{"compound": "face-centered cubic Pd", "system": "under uniaxial strain of +0.8% in the [111] direction", "method": "DFT-PBEsol", "average DOS within approximately ±0.2 eV of the Fermi level [states/eV per atom]": 2.202, "mean Fermi velocity ⟨vF⟩ [10⁵ m/s]": 2.970, "free-carrier plasma energy averaged over all directions [eV]": 7.494, "Drude ħω_p (ab-plane component) [eV]": 7.560, "c-axis Drude plasma frequency [eV]": 7.361, "mean ρ0 × λ over crystal directions [10⁻¹⁶ Ω m²]": 4.045, "measured": "unstrained Pd (Fm-3m): plasma energy 5.67 eV (from infrared Drude fit, optical), plasma energy 5.46 eV (Drude fit by eye to infrared optical constants)"}
{"compound": "AgVGe", "space_group": "P4/nmm", "system": "at the lattice parameters of MgVGe", "method": "BLYP", "average DOS within approximately ±0.2 eV of the Fermi level [states/eV per atom]": 1.033}
{"compound": "Ta2Ti2CN3", "space_group": "Pm", "method": "LAK", "average DOS within approximately ±0.2 eV of the Fermi level [states/eV per atom]": 0.283, "spin polarization P close to the Fermi level [%]": -3.61, "maximum local spin moment [μ_B]": 0.732}
{"compound": "BePbGe2P4", "space_group": "I-4", "system": "on the lattice of BeCdGe2P4", "method": "DFT-PBEsol", "average DOS within approximately ±0.2 eV of the Fermi level [states/eV per atom]": 0.477}